First-principles data

Formula, Space group, System, Theory, Remark, Result, measured
NiSe, Fm-3m, -, DFT (LDA), -, elastic constant C33 171.3 GPa; elastic constant C44 75.19 GPa; Poisson's ratio (Hill average) 0.369; longitudinal speed of sound in a polycrystal 4.998 km/s; transverse speed of sound in a polycrystal 2.278 km/s; elastic Debye temperature 315.0 K, -
O₁₀Ta₃V, Pm, -, DFT-PBEsol, -, hole mass (harmonic mean over directions) 2.291 m_e, -
barium metaantimonate, P-31m, ε_biax = +0.8% in the (0001) plane, DFT-PBEsol, -, volume 16.0 Å³/atom, "unstrained BaSb2O6 (P-31m): volume 15.59 Å³/atom (294 K, diffraction)"
Ga2NAs, P3m1, -1.2% biaxial strain in the (0001) plane, DFT (r2SCAN), -, volume 16.4 Å³/atom, -
Mn₂Si₂Sm, I4/mmm, ε_biax = -2% in the (001) plane, DFT-PBEsol, -, lowest optical phonon at the zone centre (negative if imaginary) 158.8 cm⁻¹, -
CdTe₂Zn, R3m, ε_biax = -4.5% in the (0001) plane, SevenNet-0+D3(BJ) (machine-learned potential), -, volume 29.8 Å³/atom, -
MgO₂Zn, P3m1, -, MACE-MPA-0 (machine-learned potential), -, volume 12.3 Å³/atom, -
PbSi, I-4m2, -, SevenNet-l3i5 (machine-learned potential), doubtful: the cell is unstable against strain in DFT, shear modulus (Hill average) 10.68 GPa; Young's modulus (Hill average) 29.95 GPa; elastic constant C11 67.40 GPa; elastic constant C12 49.77 GPa; elastic constant C13 27.58 GPa; elastic constant C33 116.6 GPa, -